DFT results

Hf2Si2SO7 (Cm) (+1.8% shear strain between [100] and [010]) was studied in r2SCAN, where its calculated minimum direct band gap equals 4.232 eV.

Within r2SCAN, ordered Ta₀.₂₅Nb₀.₇₅N (No. 42) is found to have a density of states within about 0.4 eV of the Fermi energy of 0.083 states/eV per atom.

Within SevenNet-l3i5 (machine-learned potential), YScFe4 (F-43m) (-1.5% biaxial strain in the (001) plane) is found to have a mean atomic volume of 15.0 Å3/atom.

Within PBE, ordered W₀.₅Mo₀.₅O₃ (No. 35) (uniaxially strained by -1% along [100]) is found to have an energy difference ΔE with respect to the unstrained lattice of 0.679 meV atom⁻¹ and a uniaxial tensile stress (negative in compression) of -1.472 GPa.

Within PW91, Bi-IV is found to have a density of states within about 0.4 eV of the Fermi energy of 0.558 states/eV per atom.

SnGeSeTe (No. 31) ([001] axis strained by +2%, remaining dimensions unchanged) was studied in rev-vdW-DF2, where its calculated energy gap equals 0.33 eV.

Ni₂CoFe (No. 119) was studied in EAM (force field) (remark: without LO-TO splitting), where its maximum zone-center phonon frequency (no LO-TO splitting) equals 313 1/cm.

Within PET-OMat-S+D3(BJ) (machine-learned potential), ordered Sn₀.₁₂₅Si₀.₈₇₅C (No. 156) (+4.5% shear, axes [0001] and [11̄00]) is found to have an energy difference ΔE with respect to the unstrained lattice of 9.303 meV atom⁻¹ and a stress in shear of 6.124 GPa.

Within PBEsol, an isolated sheet of ScSbS₃ is found to have an average nearest-neighbor distance of 2.515 Å, a vertical distance between the top and bottom atoms of 6.763 Å, a lattice constant a of 3.598 Å, a cell parameter along the b axis of 13.94 Å and an average distance from the Sc site to its 3 nearest neighbors of 2.466 Å.

Within PBEsol, PbGeC₂ (No. 156) is found to have a density of 8.453 g/cm³, an average nearest-neighbor distance of 2.066 Å, a lattice constant a of 3.467 Å, a c of 11.47 Å and an average distance from the Ge site to its 4 nearest neighbors of 2.061 Å.

TiZrBa₂O₆ (No. 123) (uniaxially strained by +1.5% along [001]) was studied in LDA, where its mean atomic volume equals 13.5 Å3/atom.

Within PET-OMAD-S (machine-learned potential), Al₂GaIn₃Sb₆ (No. 156) is found to have a shear modulus (VRH average) of 22.68 GPa, a Young's modulus (Voigt–Reuss–Hill average) of 58.32 GPa, an elastic stiffness c11 of 79.12 GPa, an elastic stiffness c12 of 29.27 GPa, an elastic stiffness c13 of 26.47 GPa and an elastic stiffness c33 of 86.00 GPa.

MgCo6Ge3Si3 (P-6m2) (-2.4% biaxial strain in the (0001) plane) was studied in PBEsol, where its density of states within about 0.4 eV of the Fermi energy equals 0.554 states/eV per atom.

bcc Co was studied in LDA, where its total magnetic moment per atom equals 1.67 μ_B/atom. As measured, it has a saturation moment per atom of 1.41 μB (bcc).

YAl3O6 (C2/m) (-3.6% biaxial strain in the (001) plane) was studied in PET-OMAD-S (machine-learned potential), where its mean atomic volume equals 10.9 Å3/atom.

In₂Sc₂YN₅ (No. 160) was studied in LDA, where its me* equals 0.34 mₑ.

AgNbWO6 (R3) was studied in SevenNet-0 (machine-learned potential), where its elastic stiffness c11 equals 145.2 GPa, its elastic stiffness c12 equals 84.25 GPa, its elastic stiffness c13 equals 75.29 GPa, its elastic stiffness c33 equals 173.0 GPa and its elastic stiffness c44 equals -9.65 GPa.

Within PBE, AlIn₂Sc₂N₅ (No. 160) ((0001) plane strained biaxially by +0.8%) is found to have a calculated minimum direct band gap of 1.627 eV.

HgZn₃S₂Se₂ (No. 8) was studied in Stillinger-Weber (force field), where its minimum optical phonon frequency ω_min at the Γ point (imaginary modes negative) equals 66.06 1/cm.

Within rVV10, InB2N3 (Fmm2) is found to have a calculated minimum direct band gap of 2.917 eV.

CdMnTe₂ (No. 160) (at a pressure of 0.5 GPa) was studied in PET-OMat-S (machine-learned potential) (remark: not the ground state), where its mean atomic volume equals 33.7 Å3/atom.

Within r2SCAN, SrCaZr2O6 (I-42m) is found to have a me* of 0.88 mₑ.

Within PBEsol, ordered Mg₀.₃₇₅Zn₀.₆₂₅O (No. 156) (P3m1-type order, 38% pairs of dissimilar atoms) is found to have a mean atomic volume of 11.9 Å3/atom.

AlB3N4 (P3m1) (+2% biaxial strain in the (11-20) plane, other dimensions held) was studied in PBE, where its me* equals 0.81 mₑ.

Within r2SCAN, TaBiSr₂O₆ (No. 38) is found to have a mean atomic volume of 23.1 Å3/atom.

CuGeSb₂Se₅ (No. 156) was studied in PBE+SOC, where its density of states within about 0.2 eV of the Fermi energy equals 0.448 states/eV per atom.

CsKCoF5 (Cmcm) was studied in r2SCAN, where its total magnetic moment per atom equals 0.00 μ_B/atom.

Within MACE-MPA-0 (machine-learned potential), AgSrAs (No. 194) is found to have a mean atomic volume of 25.5 Å3/atom. When it is measured, the volume is 24.55 Å³/atom (diffraction).

Within LDA, an isolated sheet of TiS₂ (constrained to the TiSe₂ lattice) is found to have an electron affinity χ of 5.91 eV.

LaB₃O₆ (No. 15) ((001) plane strained biaxially by +2.4%) was studied in PET-OMAD-S (machine-learned potential), where its mean atomic volume equals 11.0 Å3/atom. In experiments on unstrained LaB3O6 (C2/c), the volume is 10.53 Å³/atom (diffraction).

Within PBE+D3(BJ), Zr2WMoS8 (Pm) (+1% biaxial strain in the (001) plane) is found to have a lattice constant a of 5.917 Å, a cell parameter along the b axis of 3.338 Å, a c of 11.88 Å, a density of 5.169 g/cm³, an average nearest-neighbor distance of 2.450 Å and a shortest center-to-vertex distance in the Zr coordination polyhedron of 2.523 Å.

Within LDA, KTiOSe (Pmm2) is found to have a total magnetic moment per atom of 0.25 μ_B/atom.